DFT results

GGA-PBEsol gives ferroelectric sodium nitrite (-1.6% [001] uniaxial strain) (remark: without LO-TO splitting) a highest phonon wavenumber at q = 0 (without LO–TO splitting) of 1345 cm⁻¹. When unstrained NaNO2 (ferroelectric, Imm2) is measured, the highest zone-centre phonon is 1320 cm⁻¹ (298 K, A1 internal mode nu1, only TO modes listed).

PBE+D3(BJ) predicts that Al4Te2SeS in P3m1 has a computed minimum direct energy gap of 1.202 eV.

GGA-PBE gives CrFeCoSi in F-43m (at 20 GPa) a lattice parameter along the a axis of 5.505 Å, a mass density of 7.757 g/cm^3, a nearest-neighbor distance averaged over all atoms of 2.384 Å, a smallest first-neighbour distance of silicon of 2.384 Å, a longest Si–X distance (X = first-shell neighbor) of 2.384 Å and a volume change of -7.820 %.

GGA-PBE predicts that rock-salt lithium hydride (+3% [110] uniaxial strain) has an atomic volume of 8.2 Å^3/atom. As measured, unstrained LiH (Fm-3m) has a volume of 8.16 Å³/atom (diffraction).

GW (G0W0@PBE) predicts that ordered MoSSe$_{0.5}$Te$_{0.5}$ in P3m1 (-3% biaxial (0001) strain at constant perpendicular cell length) has a computed bandgap energy of 0.83 eV.

HSE06@PBE predicts that a sheet of BiSbS3 has a computed bandgap energy of 1.19 eV.

GGA-PBEsol predicts that BaCdF$_4$ in R$\bar{3}$m has a CBM effective mass of 0.52 m_0.

SevenNet-l3i5 (machine-learned potential) gives LiAsF$_6$ (lithium hexafluoroarsenate) in R$\bar{3}$ a formation energy of -2.42 eV per atom.

PBE+U predicts that LaScAl2O6 in I-42m (at 1.5 GPa) has an atomic volume of 10.3 Å^3/atom.

GGA-PBE gives CsCl-type MgPd in Pm-3m an atomic volume of 16.2 Å^3/atom. In experiments on it, the volume is 15.19 Å³/atom (diffraction).

GGA-PBEsol gives Rh5Ga2As in Pbam a computed bandgap energy of 0.00 eV.

GGA-PBE predicts that In2GaAlP2As2 in Pm (+3.6% biaxial strain in the (010) plane) has a strain energy of 24.61 meV/atom and an average in-plane normal stress (+ tensile, − compressive) of 4.184 GPa.